First-principles data

| Crystal | Symmetry | System | Theory | Remark | Result | experiment |
|---|---|---|---|---|---|---|
| ordered AlS<sub>0.5</sub>Se<sub>0.5</sub> | - | 2D sheet | PBEsol+D3(BJ) | doubtful | VBM depth below vacuum 6.3 eV | - |
| Ge<sub>2</sub>BiSb<sub>3</sub>Te<sub>8</sub> | #8 | - | PBEsol | - | unit-cell parameter a 13.39 Å; cell length b 6.021 Å; lattice parameter c 12.21 Å; density ρ 6.471 g/cm^3; average nearest-neighbor distance ⟨d<sub>NN</sub>⟩ 2.828 Å; β (conventional cell) 114.8 deg | - |
| ReSSe | #164 | 2D sheet, 3 layers | r2SCAN+rVV10 | doubtful | WF 4.2 eV | - |
| KFeF<sub>3</sub> | #140 | neutral potassium vacancy, 30-atom cell | r2SCAN | - | spin polarization P close to the Fermi level -100 %; net magnetic moment of the simulation cell (spin only) 25 μ_B; maximum local spin moment 3.866 μ_B | - |
| C(111) surface | #227 | 8.2 Å film, hydrogen-capped | PBEsol | - | centre-to-centre vertical distance between the film's highest and lowest atoms other than hydrogen 6.630 Å; closest contact distance among atoms other than hydrogen 1.529 Å | - |
| CoFe(010) surface | #65 | 8.0 Å film | LDA | doubtful: it includes the strain energy of another functional's geometry | specific surface energy 2.8 J m⁻² | - |
| Si<sub>2</sub>CGe(11-20) surface | #156 | 8.5 Å film | PET-OMAD-S (machine-learned potential) | - | specific surface energy 0.5 J m⁻² | - |
| Sc2Zn2AlInO8 | Cm | - | PBE | doubtful: it includes the strain energy of another functional's geometry | mixing energy relative to ScZnInO<sub>4</sub> and ScZnAlO<sub>4</sub> in the R3m structure -10.76 meV atom⁻¹ | - |
| WC | - | film, in (11-20) orientation,, about 9 Å thick, with P for the outermost C | PBE | - | average nearest-neighbor distance ⟨d<sub>NN</sub>⟩ 2.112 Å; vertical distance between the top and bottom atoms 8.670 Å; minimum distance d<sub>min</sub> from a substitution site to any atom in the rest of the slab 2.466 Å | - |
| ScAl3O6 | P-3m1 | neutral Sc-on-Al antisite (5-fold site), 40-atom cell, from the pure elements | PET-OMat-S+D3(BJ) (machine-learned potential) | - | defect formation energy -0.1 eV | - |
| ordered Hf<sub>0.75</sub>Zr<sub>0.25</sub>Se<sub>2</sub> | #12 | 2D sheet, 1 layer | rev-vdW-DF2 | - | electron affinity 5.2 eV | - |
| CoNi<sub>2</sub>Si<sub>6</sub> | #164 | - | LDA | - | average DOS within approximately ±0.4 eV of the Fermi level 0.213 states/eV per atom | - |
| La<sub>2</sub>MnGa<sub>6</sub> | #225 | - | PBEsol | without LO-TO splitting | highest phonon wavenumber at q = 0 (without LO–TO splitting) 242 1/cm | - |
| Ni2Cu2Al3 | C2/m | (001) surface, 5.9 Å film | MACE-MPA-0 (machine-learned potential) | - | specific surface energy 1.7 J m⁻² | - |
| MoSSe | Pm | - | HSE06@PBE | - | theoretical band gap 1.1 eV | MoSSe (P3m1): optical gap 1.78 eV (film, 1 layer, 0 K, photoluminescence of the neutral exciton) |
| SiO<sub>2</sub>(010) surface | #9 | 12.8 Å film | LDA | - | average nearest-neighbor distance ⟨d<sub>NN</sub>⟩ 1.584 Å; distance between the top and bottom atomic planes of the slab 11.36 Å; min. internuclear distance 1.534 Å | - |